formula & space group & system & measured & method & remark & result \\
\hline
tetragonal YTaPt$_2$Sn$_2$ & I-42d & (112)-oriented surface & - & r2SCAN & - & surface energy σ 1.59 J/m2 \\
hexagonal tantalum diboride & - & - & bulk modulus 336.3 GPa (AlB2-type hexagonal, powder, equation of state from high-pressure X-ray diffraction) & PBEsol & - & bulk modulus K 320 GPa \\
tetragonal CrVWO$_6$ & P4$_2$nm & - & - & r²SCAN+U & - & calculated density 6.71 g/cm³; energy relative to competing phases -2 meV per atom \\
rhombohedral sodium trichlorostannate & R3c & - & - & r²SCAN, of the electrons alone, at long wavelengths & - & linear birefringence 0.020; n 1.814 \\
TeO2 & Fdd2 & - & TeO2 (α, P41212): optical gap 3.75 eV & HSE06+D3 & - & calculated electronic band gap 4.39 eV \\
tetragonal Mo$_5$Ru$_3$Al$_2$ & P4/mmm & - & - & r2SCAN & - & magnetic moment per atom 0.00 μB per atom \\
c-Zr3N4 & I-43d & (310) surface & - & r2SCAN & may be polar & surface energy σ 2.29 J/m2 \\
trigonal DyScZn$_2$Ga$_2$ & P3m1 & - & - & PBEsol & - & modulus of rigidity (G) 69 GPa; Young's modulus E 165 GPa \\
r-boron nitride & - & - & BN (phase not stated): static permittivity 7.1 & r2SCAN & - & static k value 5.0 \\
tetragonal K$_4$Ba$_3$Bi$_7$O$_{21}$ & P4/mmm & - & - & r²SCAN+rVV10 & - & modulus of rigidity (G) 77 GPa; Young's modulus E 191 GPa \\
BeAsP & C2/c & - & - & HSE06 & - & calculated electronic band gap 1.16 eV \\
α-YPS & - & - & - & r2SCAN & - & phonon MFP at 50% of cumulative κ$_L$ at 300 K from the Boltzmann transport equation with r2SCAN 8.5 nm; relative weight of four-phonon processes in the scattering of heat-conducting phonons at 300 K (r2SCAN Boltzmann transport) 9.0 %; LTC in the direction of easiest heat flow at 300 K from the phonon Boltzmann equation at the r2SCAN level 2.40 W/m·K \\
orthorhombic Mn$_2$GaGe$_2$N$_5$ & C222 & - & - & HSE06 & - & calculated smallest valence-to-conduction band separation at the same k-point 2.61 eV; bandgap calculated with spin–orbit coupling (SOC) 2.38 eV \\
Mg4HfN4 & P2/m & - & - & r2SCAN & - & ΔH$_f$ -1.01 eV/atom \\
orthorhombic Re$_3$CoOs & Ama2 & - & - & r2SCAN & - & calculated density 19.56 g/cm³; atomisation energy per atom 7.10 eV/atom; total DOS at the Fermi energy 0.573 per eV per atom \\
monoclinic Cs$_4$AgCdSnSb & Cm & - & - & r²SCAN+rVV10 & - & atomic volume 42.7 Å³/atom \\